{"compound": "NpO4Pr", "space_group": "R-3m", "method": "HSE06", "remark": "4f levels left out", "computed band gap [eV]": 2.34}
{"compound": "C14H12Br2N8O4Pd", "space_group": "P-1", "method": "HSE06", "computed band gap [eV]": 2.69}
{"compound": "Na2O6PbU", "space_group": "R3", "method": "r2SCAN", "computed band gap [eV]": 1.95}
{"compound": "PaS8Tl3Tm3", "space_group": "R-3m", "method": "HSE06", "remark": "4f levels left out", "computed band gap [eV]": 1.75}
{"compound": "Cs4FeO5Rb2Zn", "space_group": "Cm", "method": "r2SCAN+U", "computed band gap [eV]": 1.97}
{"compound": "Cl4Fr", "space_group": "P2_1/c", "method": "r2SCAN+rVV10", "computed band gap [eV]": 2.79}
{"compound": "Mg2In3", "space_group": "R-3m", "method": "r2SCAN", "computed band gap [eV]": 0.00}
{"compound": "BaCaF7Ga", "space_group": "P2/c", "method": "HSE06", "computed band gap [eV]": 8.53}
{"compound": "BeSiSb2", "space_group": "I-42d", "method": "GW (G0W0@r2SCAN)", "computed band gap [eV]": 1.11}
{"compound": "NSc4", "space_group": "C2/c", "method": "r2SCAN", "computed band gap [eV]": 0.00}
{"compound": "Ge2STe3Y6", "space_group": "C2/m", "method": "HSE06", "computed band gap [eV]": 0.00}
{"compound": "La2SnI2", "space_group": "P-3m1", "method": "r2SCAN+rVV10", "computed band gap [eV]": 0.35}
{"compound": "CaPdGeO5", "space_group": "C2/c", "method": "HSE06", "computed band gap [eV]": 1.74}
{"compound": "ClIOPb2", "space_group": "Cmme", "method": "HSE06", "computed band gap [eV]": 2.64}
{"compound": "Br6CsNpRb", "space_group": "P-31c", "method": "HSE06", "computed band gap [eV]": 2.95}
{"compound": "C16H28Cl2N4PdS2", "space_group": "P-1", "method": "HSE06", "computed band gap [eV]": 4.20}
{"compound": "Ga3InO6", "space_group": "Cm", "method": "GW (G0W0@r2SCAN)", "computed band gap [eV]": 3.89, "observed": "In0.5Ga1.5O3 (alloy, monoclinic beta-Ga2O3 type (dominant), C2/m): band gap 4.55 eV (film)"}
{"compound": "BaGd2O5Zn", "space_group": "Pnma", "method": "r2SCAN", "computed band gap [eV]": 3.48}
{"compound": "ClCs2F3H2", "space_group": "Fmm2", "method": "HSE06", "computed band gap [eV]": 7.07}
{"compound": "BeBr4GaTl", "space_group": "P2_1/m", "method": "r2SCAN+rVV10", "computed band gap [eV]": 3.18}
{"compound": "Rh2Te4Zn", "space_group": "Fd-3m", "method": "r2SCAN+rVV10", "computed band gap [eV]": 0.13}
{"compound": "CeNaSe2", "space_group": "R-3m", "method": "HSE06", "computed band gap [eV]": 2.82}
{"compound": "Rh2S3Sn", "space_group": "P-3m1", "method": "HSE06", "computed band gap [eV]": 0.00}
{"compound": "C8H9NO3", "space_group": "P2_1", "method": "r2SCAN+rVV10", "computed band gap [eV]": 2.53}